DFT results

## LiBa3Cu5Ag (P21/m)
r2SCAN results
shear modulus: 11 GPa
Young's modulus: 30 GPa

## Co3GeSi5 (P3m1)
r2SCAN results
shear modulus: 71 GPa
Young's modulus: 189 GPa

## Rb3Pd9Ge4Si2 (Imma)
r2SCAN results
shear modulus: 37 GPa
Young's modulus: 99 GPa

## Pb2O3 (R-3)
r2SCAN results
shear modulus: 19 GPa
Young's modulus: 49 GPa

## GeSiTe3 (P-31m)
r2SCAN+rVV10 results
shear modulus: 13 GPa
Young's modulus: 34 GPa

## HfCo2B2 (I4/mmm)
r2SCAN results
shear modulus: 181 GPa
Young's modulus: 441 GPa

## Pt7Ge (I4mm)
r2SCAN results
shear modulus: 58 GPa
Young's modulus: 160 GPa

## Rh2SnAs (Pmn21)
r2SCAN+rVV10 results
shear modulus: 66 GPa
Young's modulus: 174 GPa

## AgCu4Pt3O8 (P2/m)
r2SCAN results
shear modulus: 39 GPa
Young's modulus: 109 GPa

## Mo4Cr4Re4Si23 (C2)
r2SCAN results
shear modulus: 164 GPa
Young's modulus: 396 GPa

## Ti5Ag4 (P3m1)
r2SCAN results
shear modulus: 34 GPa
Young's modulus: 91 GPa

## InSb-IV (Cmcm)
r2SCAN+rVV10 results
shear modulus: 21 GPa
Young's modulus: 55 GPa
experiment: InSb (F-43m): shear modulus = 22.1 GPa (isotropic average of measured elastic constants); InSb (zincblende, F-43m): Young's modulus = 61.9 GPa (isotropic polycrystal average)

## BaMg5Ge3 (Pnma)
r2SCAN results
shear modulus: 38 GPa
Young's modulus: 90 GPa

## NbMo6S8 (P-1)
r2SCAN results
shear modulus: 39 GPa
Young's modulus: 99 GPa

## Cs2CaHgF6 (R3)
r2SCAN results
shear modulus: 10 GPa
Young's modulus: 26 GPa

## Cs4ZrTiAs4 (I222)
r2SCAN results
shear modulus: 6 GPa
Young's modulus: 15 GPa